Simulation summary

formula  space group  system  theory  ΔHf [eV/atom]  experimental value
VO  P3m1  -  r2SCAN+U  -2.08  VO (face-centred cubic, Fm-3m): formation enthalpy -431.8 kJ/mol (298 K)
MgTlBi  Pnma  -  r2SCAN+rVV10  -0.20  -
UNSe  Cmce, No. 64  -  r²SCAN  -1.50  -
rubidium vanadium fluoride (RbVF6)  Fm-3m, No. 225  -  GGA-PBE  -2.87  -
thorium tantalum nitride (ThTa2N4)  Cmcm, No. 63  -  r²SCAN  -1.50  -
rubidium manganese antimonide (RbMnSb2)  I4/mmm, No. 139  -  r²SCAN  -0.37  -
cesium neptunium fluoride (Cs2NpF6)  P-3m1, No. 164  -  r²SCAN  -3.62  -
lithium manganese iron oxide (LiMnFeO3)  C2221, No. 20  -  HSE  -1.93  -
NaB3O5  P21, No. 4  -  r2SCAN+rVV10  -2.50  Na2B6O10 (phase not stated): formation enthalpy -1101.4 kcal/mol (298 K)
intermetallic EuHg2Bi  Fm-3m, No. 225  -  r2SCAN+rVV10  -0.50  -
Er3Ir11B4  Cmmm  -  GGA-PBE  -0.58  -
Pb2O(O2)  Pcc2, No. 27  -  r²SCAN  -0.85  Pb2O(O2) (P21/c): formation enthalpy -491.7 kJ/mol (298 K)
barium cobalt tantalum selenide (Ba2CoTaSe6)  C2/m, No. 12  -  r2SCAN+rVV10  -1.36  -
barium yttrium bismuth oxide (Ba2YBiO6)  R-3, No. 148  -  r2SCANh  -2.67  -
CsCl-type ZrPd  -  -  GGA-PBE  -0.59  ZrPd (Cm): formation enthalpy -122.6 kJ/mol (high-temperature mixing calorimetry at 1400 K)
cesium nickel oxide (Cs2NiO3)  Cmme, No. 67  -  r2SCAN+rVV10  -1.26  -
calcium yttrium telluride (Ca3Y4Te9)  R-3m, No. 166  -  r2SCAN+rVV10  -1.73  -
niobium vanadium oxide (NbV3O6)  R-3, No. 148  -  r2SCAN+U  -2.59  -
tin tantalum sulfide (SnTaS2)  P63/mmc, No. 194  -  GGA-PBE  -0.86  -
CsIr2Ge2  I4/mmm  -  r²SCAN  -0.32  -
intermetallic ScGa  I41/amd, No. 141  -  GGA-PBE  -0.60  -
Nb9O18I10  P-1  -  r2SCAN+rVV10  -2.15  -
sodium platinum sulfide (NaPt2S3)  R-3m, No. 166  -  r2SCAN+rVV10  -0.70  -
intermetallic WReAl2  P4mm, No. 99  -  r²SCAN  -0.29  -
cubic perovskite SrSnO3  -  -  r2SCANh  -2.45  -
BeGeAs2  I-42d, No. 122  -  HSE  -0.25  -
Cu2MgZrO4  P2/m  -  r2SCANh  -2.31  -
antipolar orthorhombic ZrO2  -  -  r2SCAN+rVV10  -3.79  ZrO2 (baddeleyite, P21/c): formation enthalpy -262.7 kcal/mol
cesium lutetium iodide (Cs3Lu2I9)  P-3m1, No. 164  -  GGA-PBE  -1.46  -
CeIBr2  Cmcm  -  r2SCAN+U  -2.06  -
Ba4Sb3  I-43d  -  r²SCAN  -1.27  -
molybdenum phosphide (MoP3)  P21/m, No. 11  no spin  r²SCAN  -0.31  -